First-principles data

formula & symmetry & functional & optical dielectric constant calculated with r2SCAN & measured \\
\hline
Ag2HgGeS4 & Pc & r2SCAN meta-GGA & 7.35 & - \\
Sc4Ga4O11 & P1 & r2SCAN meta-GGA & 5.38 & - \\
In₂Mg₂SSe₄ & P3̄m1, #164 & r2SCAN meta-GGA & 5.84 & - \\
Mg₂O₄Zr & C2/m, #12 & r2SCAN meta-GGA & 3.29 & - \\
Nd3Au3Bi4 & I-43d & r2SCAN meta-GGA & 30.03 & - \\
ordered Ta₀.₂₅Nb₀.₇₅VO₅ & Pm, #6 & r2SCAN meta-GGA & 4.71 & - \\
ordered Ba₀.₅Ca₀.₅Ga₂O₄ & Imm2, #44 & r2SCAN meta-GGA & 3.33 & - \\
bismuth scandate (BiScO₃) & R3c, #161 & r2SCAN meta-GGA & 5.43 & - \\
CBTS (BaCu₂SnS₄) & P3₁21, #152 & r2SCAN meta-GGA & 7.83 & BaCu2SnS4 (trigonal P31): electronic permittivity = 4.8 (film, spectroscopic ellipsometry) \\
austinite (calcium zinc arsenate hydroxide) & - & r2SCAN meta-GGA & 3.25 & - \\
ordered CuGa₀.₅Al₀.₅Te₂ & I4̄, #82 & r2SCAN meta-GGA & 9.99 & - \\
ordered Mg₀.₂₅Hg₀.₂₅Zn₀.₅Se & I4̄2m, #121 & r2SCAN meta-GGA & 6.52 & - \\